NaLiB$_2$O$_4$ [No. 82] (-3.6% uniaxial strain along [110], other dimensions held) was studied in PET-OMat-S (machine-learned potential), where its E$_{strained}$ − E$_{unstrained}$ equals 8.677 meV/atom and its σ (uniaxial, tension positive) equals -9.611 GPa. Within BLYP, Ta$_3$Mo$_5$ [No. 47] (-1.5% biaxial strain in the (010) plane) is found to have a density of states within about 0.2 eV of the Fermi energy of 0.528 states/eV per atom. Within GFN1-xTB (tight binding), GeSi$_5$N$_8$ [No. 6] (-3% biaxial strain in the (001) plane) is found to have an electron band mass of 0.78 m_0. PtTa2P3F3 [Cm] was studied in PBE+D3(BJ) (remark: doubtful), where its directionally averaged hole effective mass (harmonic mean) equals 0.718 m_0. diamond-cubic germanium [No. 227] was studied in DFT (PBE), where its H$_V$ (empirical estimate) equals 6.675 GPa, its longitudinal wave speed c$_L$ in a polycrystal equals 4.863 km/s, its transverse sound velocity v$_t$ of the polycrystalline aggregate equals 2.964 km/s and its Debye temperature derived from elastic moduli equals 338.0 K. In the lab, Ge (Fd-3m) shows a Knoop hardness of 800 kgf/mm² (diamond, 298 K), a longitudinal speed of sound of 5.32 km/s, a transverse speed of sound of 3.2 km/s (cubic) and a Debye temperature of 375 K (single crystal, from elastic constants, measured elastic constants). Within DFT (PBE), α-cristobalite silicon(IV) oxide is found to have a cell volume per atom of 15 Å^3/atom. In experiments on it, the volume is 14.36 Å³/atom (301 K, diffraction). WMo$_2$N$_3$ [No. 187] was studied in rSCAN, where its density of states within about 0.2 eV of the Fermi energy equals 0.532 states/eV per atom. Within DFT (PBE), CoNi2Fe3 [P3m1] is found to have a density of states within about 0.2 eV of the Fermi energy of 0.813 states/eV per atom, a spin polarization near the Fermi level of -63.37 % and a maximum spin magnetic moment on a single atom of 2.645 Bohr magnetons. Within DFT (PBEsol), Co$_3$Pd [No. 12] is found to have a unit cell dimension a of 8.793 Å, a b-axis lattice constant of 5.101 Å, a lattice parameter c of 4.368 Å, a crystal density of 10.17 g/cm³, an average distance from each atom to its closest neighbor of 2.440 Å and a β angle of the conventional unit cell of 109.2 °. Within PET-OMAD-S (machine-learned potential), RuCuAl [No. 107] is found to have a cell volume per atom of 13 Å^3/atom. Within DFT (PBE), antifluorite dirubidium sulfide (at 1.5 GPa) (remark: without LO-TO splitting) is found to have a highest Γ-point phonon frequency of 158 cm-1. zirconium disilicide (ZrSi$_2$) [No. 63] was studied in DFT (PBE) (remark: doubtful), where its b-axis lattice constant equals 14.79 Å. Experiment gives it a = 3.697, b = 14.74, c = 3.666 Å (powder, Debye-Scherrer X-ray diffraction, on the paper's own axes). Li$_2$TaNbO$_6$ [No. 15] was studied in HSEsol (remark: doubtful: it includes the strain energy of another functional's geometry), where its energy per atom referenced to the C2 atomic arrangement equals -0.135 meV/atom. NbP [P63/mmc] (started as wurtzite) was studied in RPBE, where its enthalpy of formation equals -0.6 eV/atom. Within PET-MAD-S 1.6 (machine-learned potential), aluminum orthotantalate (AlTaO$_4$) [No. 12] (+1.5% uniaxial strain along [010]) is found to have a cell volume per atom of 12 Å^3/atom. Experimentally, unstrained AlTaO4 (C2/m) has a volume of 11.73 Å³/atom (diffraction). CaPb$_2$Zr$_3$O$_9$ [No. 38] was studied in PBE0@PBE, where its calculated lowest direct bandgap equals 5.179 eV. Mg$_4$CuGaO$_6$ [No. 10] was studied in DFT (PBEsol), where its calculated lowest direct bandgap equals 0.847 eV. Within DFT (PBE), Cd$_2$SSe [No. 160] (+0.5% biaxial strain in the (0001) plane) is found to have an electron band mass of 0.08 m_0. AgInSTe [No. 24] (-2.25% uniaxial strain along [010], other dimensions held) was studied in DFT (PBEsol), where its average distance from each atom to its closest neighbor equals 2.558 Å, its shortest bond length from Ag to its first coordination sphere equals 2.488 Å and its maximum first-shell bond length around silver equals 2.744 Å. Fe$_4$Co$_3$Pt [No. 123] (+1% biaxial strain in the (100) plane) was studied in PET-OMat-S (machine-learned potential), where its E$_{strained}$ − E$_{unstrained}$ equals 0.442 meV/atom and its direction-averaged in-plane stress σ$_{ip}$ (positive for tension) equals 0.703 GPa. Within PBE+D3(BJ), WMo$_3$S$_8$ [No. 25] (+1.6% biaxial strain in the (001) plane) (remark: doubtful) is found to have an electron band mass of 0.75 m_0. Within MS2, rock-salt InN [Fm-3m] (-1.5% biaxial strain in the (001) plane) is found to have a cell volume per atom of 12 Å^3/atom. Experiment gives unstrained InN (P63mc) a volume of 15.39 Å³/atom (diffraction). Within MACE-MPA-0 (machine-learned potential), Ga$_3$AlO$_6$ [No. 146] (+1.5% biaxial strain in the (0001) plane) is found to have an E$_{strained}$ − E$_{unstrained}$ of 6.036 meV/atom and a direction-averaged in-plane stress σ$_{ip}$ (positive for tension) of 6.544 GPa. InLiO [No. 111] was studied in DFT-LDA, where its density of states within about 0.4 eV of the Fermi energy equals 0.275 states/eV per atom. In$_6$PAs$_5$ [No. 156] was studied in DFT (PBE), where its cell volume per atom equals 29 Å^3/atom. Within WC, MgCNi$_3$ [No. 221] is found to have a density of states within about 0.2 eV of the Fermi energy of 0.880 states/eV per atom. ZrNbW$_2$N$_4$ [No. 25] (-0.5% biaxial strain in the (001) plane) was studied in PET-OMat-S (machine-learned potential), where its E$_{strained}$ − E$_{unstrained}$ equals 0.964 meV/atom and its direction-averaged in-plane stress σ$_{ip}$ (positive for tension) equals -2.878 GPa. Within PBE0@PBE, zinc monoselenide (ZnSe) [No. 186] (on the lattice of ZnS) is found to have a calculated band gap of 3.7 eV. Measurements on unstrained ZnSe (wurtzite, P63mc) find a band gap of 2.8 eV (300 K, direct). WMoS$_2$Se$_2$ [No. 187] (-0.5% biaxial strain in the (0001) plane) was studied in PBE+D3(BJ), where its unit cell dimension a equals 3.198 Å, its lattice parameter c equals 12.44 Å, its crystal density equals 7.564 g/cm³, its average distance from each atom to its closest neighbor equals 2.466 Å, its shortest bond length from Se to its first coordination sphere equals 2.520 Å and its maximum first-shell bond length around selenium equals 2.520 Å. InPb$_2$VO$_6$ [No. 38] was studied in LAK (remark: doubtful: it includes the strain energy of another functional's geometry), where its enthalpy of formation equals -2.0 eV/atom. HgV$_2$P$_4$O$_{14}$ [No. 2] (-3% biaxial strain in the (010) plane, other dimensions held) was studied in DFT (PBE), where its maximum spin magnetic moment on a single atom equals 1.421 Bohr magnetons. Within RPBE, Mn$_3$SeO$_6$ [No. 146] is found to have a total magnetic moment per atom of 0.7 μ_B/atom.